Compound	Space group	System	Functional	V/N [Å³ per atom]	observed
rock-salt GeS	Fm-3m	-	DFT (r2SCAN)	19.6	GeS (Pnma): volume = 20.48 Å³/atom (diffraction)
AlTaTiC	#164	P-3m1 site ordering, fraction of unlike pairs = 17%	DFT (r2SCAN)	14.0	-
In2NAs	#156	(0001) plane strained biaxially by -1%	MACE-MPA-0 (machine-learned potential)	21.6	-
Pb8S6SeTe	R-3m	-1% uniaxial strain along [0001]	SCAN	27.4	-
NbTaO5	#8	-	DFT (PBE)	14.2	-
Y2O2Te	#139	-	DFT (PBEsol)	18.6	-
SnLiKN2	#115	(100) plane strained biaxially by +1%	DFT (r2SCAN)	17.4	-
rutile NbO2	#136	-	PET-OMat-S (machine-learned potential)	12.3	NbO2 (I41/a): volume = 11.69 Å³/atom (diffraction)
WVTaN3	#38	at 6 GPa	DFT (r2SCAN)	9.8	-
GeO2	C2/c	-0.8% biaxial strain in the (001) plane	PET-OMat-S (machine-learned potential)	16.4	unstrained GeO2 (P42/mnm): volume = 9.23 Å³/atom (diffraction)
Ti8CN7	#65	(001) plane strained biaxially by +3%	PET-OMat-S (machine-learned potential)	10.1	-
NbTaSi4	Pmma	-	DFT (PBE)	15.2	-